DFT results

Calculations on LiHg3 in P63/mmc (+1.2% biaxial strain in the (0001) plane) with PBEsol yield a volume of 20 Å³/atom. With r2SCAN, we obtain for rhombohedral YAlO3 in R32, #155 a shear modulus (Hill average) of 81.24 GPa, a Young's modulus (Hill average) of 213.0 GPa, an elastic constant C11 of 333.6 GPa, an elastic constant C12 of 160.0 GPa and an elastic constant C13 of 124.2 GPa. Calculations on Sb2O3 in P-421c with PBE yield a computed band gap of 1.8 eV. Measurements on Sb2O3 (Fd-3m) find an optical gap of 4.0 eV (roughly, for indirect transitions, at an unstated temperature, by optical measurements). With PBE, we obtain for a sheet of ordered WSe1.5S0.5 (-2% in-plane biaxial strain) an energy relative to the unstrained cell of 12.12 meV/atom and a mean in-plane stress, positive in tension of -3.255 N/m. Calculations on monoclinic SnSiGe in Cm, #8 ((100) biaxial strain, ε∥ = +1.6%, ε⊥ = 0) with SevenNet-l3i5 (machine-learned potential) (remark: without LO-TO splitting) yield a highest zone-center phonon of 335 cm-1. With PBE, we obtain for trigonal In2Ga3AlN6 in P3m1, #156 (+0.8% equibiaxial strain in (11-20)) a strain normal to the (11-20) plane of -0.529 %. With PBEsol, we obtain for GaSbSeTe2 in Imm2 (+1.5% uniaxial strain along [001]) a longest distance from Ga to its first shell of neighbours of 2.998 Å and a mean transverse strain of -0.465 %. Calculations on rhombohedral Mg2TiSiO6 in R3, #146 with PBE yield an elastic Debye temperature of 780.1 K. With PET-OMat-S (machine-learned potential), we obtain for fluorite-type Al2Cu a shear modulus (Hill average) of 42.30 GPa, a Young's modulus (Hill average) of 110.5 GPa, an elastic constant C11 of 144.2 GPa, an elastic constant C12 of 70.57 GPa, an elastic constant C44 of 46.44 GPa and a Poisson's ratio (Hill average) of 0.306. In the lab, Al2Cu (I4/mcm) shows a shear modulus of 41.4 GPa (4.2 K, ultrasonic pulse-echo) and a Poisson's ratio of 0.34 (4.2 K, ultrasonic pulse-echo). In the lab, Al2Cu (theta phase, I4/mcm) shows a Young's modulus of 109.9 GPa (4.2 K, pulse-echo-overlap ultrasound). Calculations on rock-salt InN in Fm-3m with PBE yield a bulk modulus of 162 GPa. Experimentally, it has a bulk modulus of 170 GPa. With PBE, we obtain for rhombohedral CrMoN2 in R-3m, #166 (remark: not the ground state) a density of 7.639 g/cm³, a mean distance to the nearest neighbour of 2.095 Å, a lattice constant a of 2.945 Å, a lattice constant c of 15.28 Å and a mean distance from the Cr site to its 6 nearest neighbours of 2.064 Å. With PBE+U, we obtain for Hg2MnNiF10 in P21/c a formation energy of -2.1 eV/atom. With r2SCAN, we obtain for cubic ordered Ba0.5Sr0.5ZrO3 in Fm-3m, #225 an electron effective mass of 0.51 m_e. Calculations on trigonal VSnSe2S2 in P3m1, #156 (-4.5% [1-100] uniaxial strain) with LDA yield a density of states within about 0.2 eV of the Fermi level of 0.388 states/eV per atom, a spin polarisation near the Fermi level of 45.97 % and a largest spin moment on one atom of 0.960 μB. Calculations on hexagonal ordered AlSe0.5S0.5 in P-6m2, #187 with MACE-MPA-0+D3(BJ) (machine-learned potential) yield a lowest optical phonon at the zone centre (negative if imaginary) of 32.34 cm⁻¹. Calculations on InGa3Sb4 in Pm (-4.5% uniaxial strain along [001], other dimensions held) with PBE yield a mean distance to the nearest neighbour of 2.661 Å, a shortest distance from Sb to its first shell of neighbours of 2.614 Å and a longest distance from Sb to its first shell of neighbours of 2.824 Å. Calculations on trigonal ZrSnSSe3 in P3m1, #156 with CHGNet 0.3.0+D3(BJ) (machine-learned potential) yield a volume of 24 Å³/atom. Calculations on cubic ordered Sn0.5Ge0.5 in F-43m, #216 with PBEsol+D3(BJ) yield a density of states at the Fermi level of 0.015 states/eV per atom. With PBE+D3(BJ), we obtain for trigonal ordered InSe0.5S0.5 in P3m1, #156 a lattice constant a of 3.959 Å, a lattice constant c of 16.33 Å, a density of 5.106 g/cm³, a mean distance to the nearest neighbour of 2.598 Å, a shortest distance from S to its first shell of neighbours of 2.551 Å and a longest distance from S to its first shell of neighbours of 2.552 Å. Calculations on monoclinic ZrNbRu2Si2 in Pm, #6 (at 4 gigapascals) with r2SCAN yield a longest distance from Nb to its first shell of neighbours of 3.393 Å and a change in volume of -1.718 %. Calculations on LaCoO2Te in Pmm2 with PBE yield a density of 6.198 g/cm³, a mean distance to the nearest neighbour of 2.255 Å, a lattice constant a of 3.420 Å, a lattice constant b of 3.481 Å, a lattice constant c of 8.043 Å and a mean distance from the Te site to its 2 nearest neighbours of 2.543 Å. With MS2, we obtain for Pt3TeSe5 in P3m1 a computed band gap of 0.0 eV. With PET-MAD-S 1.6+D3(BJ) (machine-learned potential), we obtain for rhombohedral CaHgF2I2 in R-3m, #166 a formation energy of -1.8 eV/atom. Calculations on hexagonal Mn3Fe3Ge2 in P-6m2, #187 with PBEsol yield a magnetic moment of 1.3 μB/atom. With PET-OMat-S (machine-learned potential), we obtain for trigonal Y2InN3 in P-3m1, #164 a formation energy of -1.1 eV/atom. With LDA, we obtain for cubic NiFe in Pm-3m, #221 (at 5 gigapascals) a volume of 10 Å³/atom. In experiments on NiFe (P4/mmm) at ambient pressure, the volume is 11.49 Å³/atom (diffraction). With PBEsol, we obtain for CoCu2 in I4/mmm (+1% biaxial strain in the (110) plane) a strain normal to the (110) plane of -1.486 %. Calculations on alpha-Bi2SeO5 in Aem2, #39 (+1.5% strain along [001], no Poisson relaxation) with PBE+D3(BJ) yield an electron effective mass of 0.61 m_e. Calculations on rhombohedral HfNb2TaC4 in R3m, #160 with PBEsol yield a volume of 11 Å³/atom. With PBE, we obtain for Pb2ZrHfO6 in P4/mmm (on the lattice of Pb2ZrTiO6) a mean distance to the nearest neighbour of 2.205 Å and a mean distance from the Hf site to its 6 nearest neighbours of 2.040 Å. With PBE, we obtain for PrNi2Pb2 in P4/nmm a formation energy of -0.2 eV/atom. With PBE, we obtain for rutile-type ZrO2 (remark: without LO-TO splitting) a highest zone-center phonon of 749 cm-1. Experimentally, ZrO2 (monoclinic, P21/c) has a highest zone-centre phonon of 757 cm⁻¹ (highest Raman-active mode, Raman spectroscopy).